In experiments on CsGeCl3 (hexagonal), the density is 3.15 g/cm³ (298 K). When CsGeCl3 (R3m) is calculated with DFT (PBEsol), the length of lattice vector a is 7.451 Å, the cell length c is 9.194 Å, the theoretical density is 3.515 g/cm³ and the average nearest-neighbor distance is 2.688 Å.

When the magnesium zinc selenide MgZnSe2 (P3m1, No. 156) (-0.8% biaxial strain in the (0001) plane) is calculated with DFT (PBEsol), the length of lattice vector a is 4.053 Å, the cell length c is 6.752 Å, the theoretical density is 4.281 g/cm³, the average nearest-neighbor distance is 2.468 Å, the shortest bond length from Mg to its first coordination sphere is 2.521 Å and the longest center-to-vertex distance in the Mg coordination polyhedron is 2.581 Å.

We ran PBE+U on the cesium manganese oxide Cs3MnO3 (P21/c, No. 14) and found that its length of lattice vector a is 7.378 Å, its cell parameter along the b axis is 12.57 Å, its cell length c is 7.691 Å and its lattice parameter β (conventional cell) is 102.3 °.

When the tin silicide SnSi5 (P3m1, No. 156) is calculated with r2SCAN meta-GGA, the length of lattice vector a is 3.976 Å, the cell length c is 9.782 Å, the theoretical density is 3.214 g/cm³, the average nearest-neighbor distance is 2.386 Å, the shortest bond length from Sn to its first coordination sphere is 2.508 Å and the longest center-to-vertex distance in the Sn coordination polyhedron is 2.596 Å.

We ran DFT (PBEsol) on As1 Ga1 P1 Tl1 (Pmm2, No. 25) (+1% uniaxial strain along [001]) and found that its length of lattice vector a is 4.068 Å, its cell parameter along the b axis is 4.109 Å, its cell length c is 5.943 Å, its theoretical density is 6.353 g/cm³, its average nearest-neighbor distance is 2.468 Å and its shortest bond length from Ga to its first coordination sphere is 2.406 Å.

We ran PBE+U on RbAgVF6 (Imma) and found that its length of lattice vector a is 7.531 Å, its cell parameter along the b axis is 7.652 Å and its cell length c is 10.70 Å.

We ran DFT (PBEsol) on the tantalum niobium indium selenide TaNbIn2Se4 (P-6m2, No. 187) (at 4.5 GPa) and found that its length of lattice vector a is 3.312 Å, its cell length c is 35.94 Å, its theoretical density is 7.970 g/cm³, its average nearest-neighbor distance is 2.612 Å, its shortest bond length from In to its first coordination sphere is 2.792 Å and its longest center-to-vertex distance in the In coordination polyhedron is 2.823 Å.

When Ge1 O8 Si3 (R3m, No. 160) is calculated with DFT (PBEsol), the length of lattice vector a is 5.340 Å, the cell length c is 26.24 Å, the theoretical density is 2.190 g/cm³ and the average nearest-neighbor distance is 1.617 Å.

Experimentally, Pt (Fm-3m) has a = 3.92 Å (fcc) and a density of 21.45 g/cm³ (pure). When Pt (Fm-3m) is calculated with DFT (PBEsol), the length of lattice vector a is 3.916 Å, the theoretical density is 21.57 g/cm³, the average nearest-neighbor distance is 2.769 Å and the minimum nearest-neighbour distance for Pt is 2.769 Å.

When intermetallic TaNi3Cu3Ga (Pmmm, No. 47) is calculated with DFT (PBEsol), the length of lattice vector a is 3.678 Å, the cell parameter along the b axis is 3.851 Å, the cell length c is 6.781 Å, the theoretical density is 10.67 g/cm³, the average nearest-neighbor distance is 2.487 Å and the shortest bond length from Ga to its first coordination sphere is 2.480 Å.

When a 2D sheet of Pt2 S1 Se3 is calculated with DFT (PBE), the length of lattice vector a is 3.702 Å, the cell parameter along the b axis is 6.414 Å, the average nearest-neighbor distance is 2.470 Å, the out-of-plane distance between the outermost atoms is 2.693 Å, the shortest bond length from Pt to its first coordination sphere is 2.415 Å and the longest center-to-vertex distance in the Pt coordination polyhedron is 2.544 Å.

We ran PBE+D3(BJ) on Al1 B3 N4 (Imm2, No. 44) and found that its length of lattice vector a is 2.638 Å, its cell parameter along the b axis is 13.25 Å, its cell length c is 4.705 Å, its theoretical density is 2.330 g/cm³ and its average nearest-neighbor distance is 1.499 Å.

When Ge5 Se6 Sn1 (Pm, No. 6) is calculated with DFT (PBEsol), the length of lattice vector a is 4.029 Å, the cell parameter along the b axis is 11.93 Å, the cell length c is 5.688 Å, the theoretical density is 5.805 g/cm³, the average nearest-neighbor distance is 2.668 Å and the lattice parameter β (conventional cell) is 91.77 °.

Experiment gives PbSnS2 (teallite, Pnma) a density of 6.501 g/cm³. We ran DFT (PBE) on PbSnS2 (R-3m) and found that its length of lattice vector a is 4.185 Å, its cell length c is 20.51 Å, its theoretical density is 6.247 g/cm³ and its average nearest-neighbor distance is 2.943 Å.

We ran DFT (PBEsol) on Hg1 S1 Te1 Zn1 (P3m1, No. 156) and found that its length of lattice vector a is 4.158 Å, its cell length c is 7.060 Å, its theoretical density is 6.685 g/cm³ and its average nearest-neighbor distance is 2.519 Å.

When the gold cobalt arsenide AuCoAs (P-62m, No. 189) (at 5 GPa) is calculated with DFT (PBEsol), the length of lattice vector a is 7.211 Å, the cell length c is 2.889 Å, the theoretical density is 12.67 g/cm³, the average nearest-neighbor distance is 2.517 Å, the longest center-to-vertex distance in the Co coordination polyhedron is 2.889 Å and the volume strain ε_V is -3.343 %.

We ran DFT (PBE) on the palladium nickel telluride Pd5NiTe6 (P-3m1, No. 164) (-2.25% uniaxial strain along [0001]) and found that its length of lattice vector a is 4.214 Å, its cell length c is 16.61 Å, its theoretical density is 8.816 g/cm³, its average nearest-neighbor distance is 2.758 Å, its shortest bond length from Ni to its first coordination sphere is 2.659 Å and its longest center-to-vertex distance in the Ni coordination polyhedron is 2.728 Å.

We ran r2SCAN meta-GGA on the barium lead tin oxide Ba2PbSn3O9 (P4/mmm, No. 123) and found that its length of lattice vector a is 4.118 Å, its cell length c is 12.35 Å, its theoretical density is 7.787 g/cm³, its average nearest-neighbor distance is 2.224 Å, its shortest bond length from Ba to its first coordination sphere is 2.912 Å and its longest center-to-vertex distance in the Ba coordination polyhedron is 2.925 Å.

When unstrained Bi2WO6 (Pca21) is measured, the density is 9.5 g/cm³. When Bi2WO6 (Cmce) (-1% uniaxial strain along [001]) is calculated with DFT (PBEsol), the length of lattice vector a is 5.391 Å, the cell parameter along the b axis is 16.73 Å, the cell length c is 5.342 Å, the theoretical density is 9.621 g/cm³, the average nearest-neighbor distance is 2.051 Å and the shortest bond length from O to its first coordination sphere is 1.892 Å.

We ran DFT (PBE) on the yttrium lutetium oxide Y3LuO6 (R3, No. 146) (+1.2% biaxial strain in the (0001) plane) and found that its length of lattice vector a is 5.832 Å, its cell length c is 14.94 Å, its theoretical density is 6.084 g/cm³, its average nearest-neighbor distance is 2.241 Å, its shortest bond length from Y to its first coordination sphere is 2.248 Å and its longest center-to-vertex distance in the Y coordination polyhedron is 2.368 Å.

When Gd2 O2 S3 Ti1 (Pbam, No. 55) is calculated with PBE+U, the length of lattice vector a is 9.276 Å, the cell parameter along the b axis is 9.919 Å and the cell length c is 3.738 Å.

Experimentally, YS (Fm-3m) at ambient pressure has a = 5.489 Å (powder X-ray diffraction). Experimentally, YS (cubic, Fm-3m) at ambient pressure has a density of 4.95 g/cm³ (theoretical density). When rock-salt YS (Fm-3m) (at 6 GPa) is calculated with DFT (PBEsol), the length of lattice vector a is 5.364 Å, the theoretical density is 5.205 g/cm³, the average nearest-neighbor distance is 2.682 Å, the shortest bond length from S to its first coordination sphere is 2.682 Å, the longest center-to-vertex distance in the S coordination polyhedron is 2.682 Å and the volume strain ε_V is -5.057 %.

When NiFe (tetrataenite, P4/mmm) is measured, the density is 8.275 g/cm³ (calculated from cell). When intermetallic NiFe (R-3m, No. 166) is calculated with DFT (PBEsol), the length of lattice vector a is 2.470 Å, the cell length c is 12.21 Å, the theoretical density is 8.847 g/cm³ and the average nearest-neighbor distance is 2.470 Å.

We ran DFT (PBEsol) on the titanium cobalt silicide TiCoSi (P-62m, No. 189) (-4.5% biaxial strain in the (0001) plane) and found that its length of lattice vector a is 5.696 Å, its cell length c is 3.843 Å, its theoretical density is 6.223 g/cm³, its average nearest-neighbor distance is 2.339 Å, its shortest bond length from Co to its first coordination sphere is 2.211 Å and its longest center-to-vertex distance in the Co coordination polyhedron is 2.941 Å.